Calculated properties

Within MS2, Pb6Se5Te (space group P-3m1) is found to have a computed E_g^dir of 0.433 eV.
SiGe4 (space group R-3m, rhombohedral) (pressurized to 4.5 GPa) was studied in GW (G0W0@HSE06), where its computed E_g^dir equals 1.399 eV. When Si0.2Ge0.8 (hexagonal (lonsdaleite, 2H) random alloy, P63/mmc) is measured, the band gap is 0.57 eV (nanostructure, 4 K, photoluminescence).
Cs2Mg2KTlTe4 (space group Cm, monoclinic) ([100]–[010] shear strain: +4.5%) was studied in GLLB-SC, where its computed E_g^dir equals 3.773 eV.
MoW3Se7Te (space group P3m1) was studied in SCAN, where its computed E_g^dir equals 1.150 eV.
Within DSH, C18H12ClN3O3 (space group P-1, triclinic) (pressurized to 2 GPa) is found to have a computed E_g^dir of 3.864 eV.
Within DD-RSH-CAM, Mg3AsCl3 (space group Pm) is found to have a computed E_g^dir of 3.531 eV.
Within r²SCAN, ZnZrF6 (space group P-31c) is found to have a computed E_g^dir of 6.494 eV.
Within HSE06, Mg4Zn3CdSe8 (space group C2, monoclinic) (+3% uniaxial deformation along [001]) is found to have a computed E_g^dir of 2.740 eV, a m_h* (harmonic average over directions) of 0.434 m0, a strain energy E_s of 3.975 meV/atom and a uniaxial stress σ (positive in tension) of 1.623 GPa.